Simulation summary

ZnNi2La2 [Immm, No. 71] by BEEF-vdW -> mean atomic volume 21.3 Å3/atom
BiGa2Sb [I-42d, No. 122] by PBEsol -> mean atomic volume 30.1 Å3/atom
ThONH [P2_1/m, No. 11] by r2SCAN -> mean atomic volume 12.7 Å3/atom
Rh17S15 [Pm-3m] by revTPSS -> mean atomic volume 15.1 Å3/atom
Ba2NiWO6 [Fm-3m] by r2SCAN -> mean atomic volume 13.1 Å3/atom; vs experimental value: volume 13.11 Å³/atom (diffraction)
InBaSb [P3m1, No. 156] by r2SCAN+rVV10 -> mean atomic volume 35.8 Å3/atom
AgCu2Y2 [P4/mbm, No. 127] by r2SCAN+rVV10 -> mean atomic volume 20.0 Å3/atom
In2CdSe4 [I-42m, No. 121] by r2SCAN+rVV10 -> mean atomic volume 28.4 Å3/atom